At the PW91 level, CdZnSe2 (R3m) (+3% biaxial strain in the (0001) plane) (remark: without LO-TO splitting) shows a highest zone-center phonon of 204 cm-1.
According to optB88-vdW, ordered Rb0.5K0.5Au (Fm-3m, #225) (at 3 GPa) (remark: without LO-TO splitting) has a highest zone-center phonon of 126 cm-1.
At the MACE-MPA-0 (machine-learned potential) level, Heusler Ni2FeSi (Fm-3m) (remark: without LO-TO splitting) shows a highest zone-center phonon of 258 cm-1.
According to GGA-PBEsol, ordered Ga0.5Al0.5P (P-4m2, #115) (under uniaxial strain of +1.5% in the [001] direction, other dimensions fixed) (remark: without LO-TO splitting) has a highest zone-center phonon of 423 cm-1.
According to PET-MAD-S 1.6 (machine-learned potential), Al4PAs2Sb (P3m1, #156) (remark: without LO-TO splitting) has a highest zone-center phonon of 428 cm-1.
According to DFT-LDA, half-Heusler ZrCoBi (remark: without LO-TO splitting) has a highest zone-center phonon of 229 cm-1.
At the PET-OMat-S (machine-learned potential) level, CuAlSiSe4 (I-4) (-3% biaxial strain in the (001) plane) (remark: without LO-TO splitting) shows a highest zone-center phonon of 417 cm-1.
According to GGA-PBE, anatase TiO2 (at 4.5 GPa) (remark: without LO-TO splitting) has a highest zone-center phonon of 620 cm-1. In experiments on TiO2 (anatase, I41/amd) at ambient pressure, the highest zone-centre phonon is 639 cm⁻¹ (powder, Raman).
At the optB86b-vdW level, ZrRu3C (Pm-3m, #221) (remark: without LO-TO splitting) shows a highest zone-center phonon of 546 cm-1.
At the PET-OMat-S+D3(BJ) (machine-learned potential) level, GaSe (C2/m, #12) (remark: without LO-TO splitting) shows a highest zone-center phonon of 292 cm-1. In the lab, GaSe (ε, P-6m2) shows a highest zone-centre phonon of 308.6 cm⁻¹ (298 K, A1' mode, Raman).
According to PBE+D3(BJ), TaWSe4 (P-6m2, #187) (remark: without LO-TO splitting) has a highest zone-center phonon of 294 cm-1.
According to PET-OMAD-S (machine-learned potential), Li2ScTaSe4 (P2/m, #10) (remark: without LO-TO splitting) has a highest zone-center phonon of 335 cm-1.